DFT results

When cubic perovskite SrCoO3 (Pm-3m) (+2% biaxial strain in the (111) plane) is calculated with PBEsol, the net magnetization is 0.50 Bohr magnetons per atom. As measured, unstrained SrCoO3 (cubic perovskite, Pm-3m) has a saturation moment per atom of 0.5 μB.